How well do first-principles methods describe rhombohedral Cs4PbBr6?

Bulk modulus
- measured: 10.5 GPa (single crystal, high-pressure single-crystal XRD)
- calculated, r²SCAN+rVV10: 14.3 GPa

Lattice constant c
- measured: 17.303 Å (single crystal, single-crystal X-ray diffraction)
- measured: 17.299 Å (293 K, diffraction)
- calculated, rVV10: 17.28 Å
- calculated, revPBE+D3: 17.53 Å
- calculated, HSE06+D3: 17.12 Å
- calculated, r²SCAN+D4: 17.35 Å
- calculated, LDA: 16.8 Å
- calculated, PBE: 17.56 Å
- calculated, optB86b-vdW: 17.22 Å
- calculated, r2SCAN: 17.43 Å
- calculated, PBE0: 17.47 Å
- calculated, vdW-DF-cx: 17.22 Å
- calculated, BEEF-vdW: 17.73 Å
- calculated, HSE06: 17.48 Å
- calculated, r²SCANh: 17.42 Å
- calculated, PBEsol: 17.14 Å

Band gap
- measured: 3.94 eV (optical gap, single crystal, 295 K, optical absorption)
- measured: 3.9 eV (optical gap, Pb2+ A-band transition energy)
- measured: 3.6 eV (optical gap, powder, 295 K, diffuse reflectance)
- calculated, PBE0, on the r²SCAN+rVV10 structure: 5.42 eV
- calculated, HSE06 with spin-orbit coupling, on the r²SCAN+rVV10 structure: 3.95 eV
- calculated, PBEsol: 3.78 eV
- calculated, B3LYP, on the r²SCAN+rVV10 structure: 5.14 eV
- calculated, revTPSS: 4.09 eV
- calculated, LDA: 3.60 eV
- calculated, PBE0: 5.47 eV
- calculated, vdW-DF-cx: 3.84 eV
- calculated, PBE: 3.91 eV
- calculated, LAK: 4.35 eV
- calculated, vdW-DF3-opt2: 3.74 eV
- calculated, B3LYP: 5.19 eV
- calculated, r2SCAN: 4.30 eV
- calculated, HSE06: 4.77 eV

Volume
- measured: 42.84 Å³/atom (diffraction)
- measured: 42.74 Å³/atom (293 K, diffraction)
- calculated, r²SCAN0: 43.52 Å³/atom
- calculated, vdW-DF2: 45.82 Å³/atom
- calculated, rVV10: 42.05 Å³/atom
- calculated, LDA: 38.51 Å³/atom
- calculated, r²SCAN+rVV10: 41.83 Å³/atom
- calculated, PBEsol: 41.58 Å³/atom
- calculated, PBE0: 44.71 Å³/atom
- calculated, PET-OMat-S (machine-learned potential): 45.74 Å³/atom
- calculated, HSE06: 44.79 Å³/atom
- calculated, optB86b-vdW: 41.76 Å³/atom
- calculated, PBE: 45.59 Å³/atom
- calculated, r²SCAN-L: 43.1 Å³/atom
- calculated, r2SCAN: 43.77 Å³/atom
- calculated, MS2: 43.64 Å³/atom

Lattice constant a
- measured: 13.722 Å (293 K, diffraction)
- measured: 13.719 Å (trigonal zero-dimensional halide, powder, 298 K, hexagonal setting, synchrotron XRD)
- calculated, PBE: 14.06 Å
- calculated, PBEsol: 13.6 Å
- calculated, HSE06: 13.98 Å
- calculated, r²SCAN+D4: 13.74 Å
- calculated, PBE+D3: 13.73 Å
- calculated, r²SCAN+D3: 13.68 Å
- calculated, revTPSS: 13.94 Å
- calculated, r²SCANh: 13.83 Å
- calculated, revPBE: 14.56 Å
- calculated, MS2: 13.83 Å
- calculated, PBE0: 13.96 Å
- calculated, r2SCAN: 13.83 Å
- calculated, rVV10: 13.62 Å
- calculated, LDA: 13.22 Å